Calculations on In2GaAlP4 in Pm with HISS+SOC yield a computed E_gap of 2.12 eV. Measurements on Al0.25Ga0.25In0.5P (alloy, F-43m) find a band gap of 2.25 eV (disordered alloy, at direct-indirect crossover composition).
Calculations on B5P2AsBi2 in C2 with PBE0 yield a computed minimum direct band gap of 2.837 eV.
Calculations on AuCN in P6mm with rVV10 (remark: without LO-TO splitting) yield a top zone-centre optical mode of 2205 cm^-1. Experimentally, it has a highest zone-centre phonon of 2236 cm⁻¹ (powder, infrared spectroscopy).
With r2SCAN, we obtain for Hg2ZnSeTe2 in Imm2 (uniaxial strain ∥ [100]: -3.6%) an E_strain of 6.240 meV atom⁻¹ and an applied uniaxial stress (σ > 0 for tension) of -1.808 GPa.
Calculations on Cd4SnS4Te in R3m with HSE06 yield an enthalpy of formation of -0.52 eV per atom.
Calculations on GaBP2 in R3m (+3% biaxial strain in the (0001) plane, other dimensions held) with evGW@r2SCAN yield a computed minimum direct band gap of 1.970 eV.
Calculations on Sc2CuPdAl2 in C2/m with PBEsol yield a DOS within ~0.2 eV of EF of 0.792 states/eV per atom, a shear modulus (VRH average) of 63.46 GPa, a Young's modulus (Voigt–Reuss–Hill average) of 160.9 GPa, a VRH Poisson's ratio of 0.268, a longitudinal sound velocity vl (polycrystalline) of 6.141 km/s and a transverse wave speed cT in a polycrystalline solid of 3.457 km/s.
With PBEsol, we obtain for Ca2LaTaO6 in R-3 an electron band mass of 0.76 m_0.
Calculations on HfPt2O6 in P-31m with PBEsol yield an average volume per atom of 11.2 Å3/atom.
Calculations on SnSi3 in P3m1 (-2% uniaxial strain along [0001]) with PET-OMat-S (machine-learned potential) yield an E_strain of 4.302 meV atom⁻¹ and an applied uniaxial stress (σ > 0 for tension) of -2.933 GPa.
Calculations on LiScPb2O6 in R3 (uniaxial [11-20] strain of +1.6%, laterally clamped) with r2SCAN yield an average distance from each atom to its closest neighbor of 2.098 Å, a shortest Li nearest-neighbour distance of 2.099 Å and a largest Li–ligand distance in the first coordination shell of 2.410 Å.
With HSE06, we obtain for Ta2Nb5 in R-3m a DOS within ~0.2 eV of EF of 1.144 states/eV per atom.
With PBEsol, we obtain for MgHfN2 in R-3m (uniaxial [0001] strain of -1.5%, laterally clamped) a computed minimum direct band gap of 2.321 eV.
With optB86b-vdW, we obtain for Cu in Fm-3m (uniaxial strain ∥ [110]: -1%) a DOS within ~0.2 eV of EF of 0.296 states/eV per atom, a Fermi velocity averaged over the Fermi surface of 11.06 10⁵ m/s, a polarization-averaged intraband plasma energy of 9.085 eV, a ρ0λ averaged over transport directions of 6.646 10⁻¹⁶ Ω m², an E_strain of 0.575 meV atom⁻¹ and an applied uniaxial stress (σ > 0 for tension) of -1.487 GPa. In the lab, unstrained Cu (Fm-3m) shows a plasma energy of 8.76 eV (Drude fit to optical data).
Calculations on ZrAuCu4 in F-43m ((111) in-plane biaxial strain of +0.8%) with r2SCAN+SOC yield an average volume per atom of 13.9 Å3/atom.
With PET-OMat-S+D3(BJ) (machine-learned potential), we obtain for 4H-SnS2 in P6_3mc an average volume per atom of 22.7 Å3/atom.